Simulation summary

Calculations on Ta<sub>3</sub>Fe<sub>4</sub>Os<sub>2</sub>Al<sub>3</sub> in I4/mmm with r²SCAN yield a net magnetization of 0.00 μ_B/atom.

With HSE06+D3, we obtain for indium sesquiselenide in P-3m1 an atomic volume of 24.7 A^3/atom. Measurements on In2Se3 (R-3m) find a volume of 27.85 Å³/atom (diffraction).

With r2SCAN+rVV10, we obtain for BaSr<sub>2</sub>Cd<sub>3</sub>Sb<sub>4</sub> in I-42d a net magnetization of 0.00 μ_B/atom.

With HSE06, we obtain for BeICl in Cmmm a computed lowest direct bandgap of 5.27 eV.

Calculations on rhombohedral lead(II) zirconate in R3m with r²SCAN yield a total (electronic + ionic) dielectric constant of 45.5. Experimentally, PbZrO3 (Pbam) has a static permittivity of 200 (ceramic, at 1 MHz).

Calculations on TiP<sub>2</sub>S<sub>6</sub> in Fdd2 (temperature: 300) with Boltzmann equation in PET-MAD, on a structure that the potential relaxed and DFT didn't yield a Tr(κ<sub>L</sub>)/3 at 300 K (BTE, ML interatomic potential) of 2.53 W/m-K, a largest eigenvalue of the κ<sub>l</sub> tensor at 300 K (MLIP + BTE) of 3.38 W/m-K, a lowest directional lattice thermal conductivity at 300 K from the Boltzmann transport equation with a machine-learning interatomic potential of 1.34 W/m-K, a highest-to-lowest directional ratio of lattice thermal conductivity κ<sub>l</sub> at 300 K obtained by solving the BTE with a machine learning potential (MLP) of 2.52, a mean phonon thermal conductivity κ<sub>ph</sub> at 300 K for isotopically pure material (Boltzmann transport, machine-learned force field) of 2.53 W/m-K and a mean frequency-normalised phonon linewidth at 300 K from MLIP-based Boltzmann transport of 1.5 %.

With LDA, we obtain for BeAlB<sub>2</sub> in Cmcm a ΔE<sub>f</sub> of -0.01 eV/atom.

Calculations on LiMgAs in F-43m with HSE06 yield a computed lowest direct bandgap of 2.50 eV.

Calculations on Sc<sub>6</sub>IrTe<sub>2</sub> in P-62m with GGA-PBEsol yield an atomic volume of 21.3 A^3/atom.

With r²SCAN, we obtain for La<sub>5</sub>DyAl<sub>2</sub> in P2<sub>1</sub>/m an atomic volume of 30.4 A^3/atom.

With r²SCAN, we obtain for CaAcTl2 in Fm-3m a net magnetization of 0.00 μ_B/atom.

Calculations on Heusler LuPd<sub>2</sub>In in Fm-3m with r²SCAN yield an intrinsic resistivity at 300 K of 15.2 micro-ohm cm.

Calculations on Ni<sub>3</sub>SnBiS<sub>2</sub> in R-3m with r²SCAN yield an atomic volume of 17.1 A^3/atom.

Calculations on O3-NaScO<sub>2</sub> with a calculation of effective masses (r2SCAN on HSE06's structure, without spin-orbit coupling) yield an average hole effective mass of 1.79 m₀, an electron density-of-states effective mass of 2.78 m₀, an electron effective mass in the lightest direction of 1.07 m₀, an effective electron mass m<sub>n</sub>* in the direction of largest mass of 1.74 m₀, a CB to CB+1 separation ΔE at the CBM k-point of 2.12 eV and a hole DOS mass of 4.12 m₀.

With r2SCAN+rVV10, from the optical spectrum, we obtain for NaAuZn in Pnma a conduction-electron plasma energy of 5.40 eV.

Calculations on ReTa₂S₆ in Cm, No. 8 with rev-vdW-DF2 yield a net magnetization of 0.00 μ_B/atom.